formula	space group	system	lab value	functional	remark	result
Fe5Co2Pt2Ni	P2/m	-	-	r2SCAN	-	density of states within about 0.4 eV of the Fermi level 0.578 states/eV per atom; spin polarisation near the Fermi level -56.34 %; largest spin moment on one atom 3.035 μB
WTiTe3Se	-	sheet	-	PBE	-	formation energy -0.35 eV per atom
NbSTe	-	nanosheet	-	LDA	-	work function 5.28 eV
wurtzite AlN	P63mc	neutral Al interstitial, 48-atom cell, Al-rich	-	PET-OMat-S (machine-learned potential)	-	formation energy 8.33 eV
2H-WSSe	P63mc	-	-	PET-OMAD-S (machine-learned potential)	doubtful: it includes the strain energy of another functional's geometry	formation energy -0.74 eV per atom
Na3Ag2Cl5	Immm	(010) surface, 8.3 Å film	-	PBE0+D3(BJ)	-	ionization energy 6.39 eV
Ag	R-3m	-	Ag (Fm-3m): band gap = 0 eV (a metal, no gap)	LDA (VWN)	-	calculated band gap 0.00 eV
ordered In0.5Ga0.5Se	Cm	-	-	PBE+D3(BJ)	-	mean spacing of the layers 8.141 Å
PbSnS2	R-3m	(10-10) surface, 7.3 Å film	-	HSE06	-	electron affinity 4.07 eV
GaAlO3	Cm	-	GaAlO3 (alloy, R-3c): band gap = 6.45 eV (film, XPS energy-loss onset)	revPBE	-	calculated band gap 2.71 eV
GeBi2Se2Te2	R-3m	(10-11) surface, 10.7 Å film	-	PET-OMat-S (machine-learned potential)	-	surface energy 0.12 J/m²
MoPH	P-6m2	(11-20) surface, 4.5 Å film	-	CHGNet 0.3.0 (machine-learned potential)	-	surface energy 1.06 J/m²
NbSSe	P6_3mc	nanosheet, 1 layer	-	LDA	-	density of states within about 0.2 eV of the Fermi level 0.910 states/eV per atom
LaRu2Al2B	P4/mmm	neutral Ru-on-Al antisite, 24-atom cell	-	optB88-vdW	-	density of states within about 0.4 eV of the Fermi level 0.533 states/eV per atom
AgCuBr2	R3m	-	-	PBE	-	lattice constant a 4.173 Å; lattice constant c 21.44 Å
ordered In0.5Ga0.3Al0.2Sb	Pm	-	-	r²SCAN+D3(BJ)	doubtful: it includes the strain energy of another functional's geometry	formation energy -0.19 eV per atom